Simulation summary

Compound  Symmetry  System  experimental value  Functional  Remark  Result
CuHg2AlS4  I-4  In substituting for Hg (site 2 of 2), 1 in 10  -  hybrid DFT (HSE06)  -  calculated largest eigenvalue gap in the neighborhood of the Fermi level 1.261 eV; calculated gap between the highest occupied and lowest unoccupied levels 0.000 eV
Cd2Zn3S2Te3  R3m  -  -  hybrid DFT (HSE06)  -  calculated largest eigenvalue gap in the neighborhood of the Fermi level 0.952 eV; calculated gap between the highest occupied and lowest unoccupied levels 0.952 eV
BaPb$_{2}$S$_{3}$  P$\bar{3}$m1  P incorporated on the S sublattice (PS) (next to 3 Ba and 3 Pb), dopant: P, 8.33%  -  hybrid DFT (HSE06)  -  calculated largest eigenvalue gap in the neighborhood of the Fermi level 1.566 eV; calculated gap between the highest occupied and lowest unoccupied levels 0.000 eV
SrSnO3  Imma  -  SrSnO3 (perovskite, Pnma): optical gap 4.06 eV  r2SCAN+D3(BJ)-ATM  -  calculated largest eigenvalue gap in the neighborhood of the Fermi level 2.629 eV; calculated gap between the highest occupied and lowest unoccupied levels 2.629 eV
A-type Y2O3  P-3m1  P substituting for O (6-fold site), 1 in 27  undoped Y2O3 (Ia-3): band gap 5.6 eV (approximate value)  hybrid DFT (HSE06)  -  calculated largest eigenvalue gap in the neighborhood of the Fermi level 2.685 eV; calculated gap between the highest occupied and lowest unoccupied levels 1.255 eV; total spin moment per cell 1 μ_B; largest atomic spin magnetic moment 0.575 μ_B
Ga5Al3Se4S4  P3m1  neutral S vacancy (site 2 of 4), 48-atom cell  -  GW (G0W0@r2SCAN)  -  calculated largest eigenvalue gap in the neighborhood of the Fermi level 1.488 eV; calculated gap between the highest occupied and lowest unoccupied levels 1.488 eV
KZn2BO3Br2  R32  -  optical gap 6.01 eV (UV absorption edge)  DD-RSH-CAM  -  calculated largest eigenvalue gap in the neighborhood of the Fermi level 7.624 eV; calculated gap between the highest occupied and lowest unoccupied levels 7.624 eV
Ti$_{2}$VO$_{6}$  P4$_{2}$/mnm  -  -  OFR2  -  calculated largest eigenvalue gap in the neighborhood of the Fermi level 1.112 eV; calculated gap between the highest occupied and lowest unoccupied levels 0.000 eV
In$_{2}$STe$_{2}$  Fdd2  neutral Ne interstitial ($\mathrm{Ne_{i}}$), 30 atoms per supercell  -  DFT-PBEsol  -  calculated largest eigenvalue gap in the neighborhood of the Fermi level 1.069 eV; calculated gap between the highest occupied and lowest unoccupied levels 1.069 eV
ZrSnS$_{3}$Se  C2/m  -  -  hybrid DFT (HSE06)  -  calculated largest eigenvalue gap in the neighborhood of the Fermi level 0.748 eV; calculated gap between the highest occupied and lowest unoccupied levels 0.748 eV
delafossite LaCuO$_{2}$  R$\bar{3}$m  Ge incorporated on the Cu sublattice (GeCu), sublattice concentration 1/8  -  DD-RSH-CAM  -  calculated largest eigenvalue gap in the neighborhood of the Fermi level 1.931 eV; calculated gap between the highest occupied and lowest unoccupied levels 1.931 eV; total spin moment per cell 1 μ_B; largest atomic spin magnetic moment 0.118 μ_B
monoclinic distrontium silicate  -  In incorporated on the Si sublattice (InSi), sublattice concentration 1/4  -  DSH  doubtful  calculated largest eigenvalue gap in the neighborhood of the Fermi level 4.694 eV